At the DFT (r2SCAN) level, Na2B2TeO7 in #15 shows a magnetic moment of 0.00 μB/atom. At the hybrid DFT (HSE06) level, Lu3CN in #156 shows a magnetic moment of 0.00 μB/atom. According to DFT (PBE), double perovskite barium magnesium rhenium oxide has a magnetic moment of 0.10 μB/atom. Experimentally, Ba2MgReO6 (Fm-3m) has a saturation moment per atom of 0.0307 μB (2 K, magnetometry at 7 T along the easy [110] axis). At the r2SCAN+U level, CoMnF8 in #2 shows a magnetic moment of 0.60 μB/atom. According to r2SCANh, LiBO2 in R3 has a magnetic moment of 0.00 μB/atom. At the DFT (r2SCAN) level, Hf3Ta2Si3C in #193 shows a magnetic moment of 0.00 μB/atom. At the DFT (r2SCAN) level, HgV2O6 (mercury(II) metavanadate) in #5 shows a magnetic moment of 0.00 μB/atom. At the DFT (r2SCAN) level, Nb2Ir5Pd in #123 shows a magnetic moment of 0.00 μB/atom. At the r2SCAN+rVV10 level, RbTlPbS2 in P21/m shows a magnetic moment of 0.00 μB/atom. At the DFT (r2SCAN) level, Cs3IrO5 in #127 shows a magnetic moment of 0.22 μB/atom. At the HSEsol level, Na2SnTe2 in P-3m1 shows a magnetic moment of 0.00 μB/atom. According to DFT (r2SCAN), RbSrBiF6 in #174 has a magnetic moment of 0.00 μB/atom.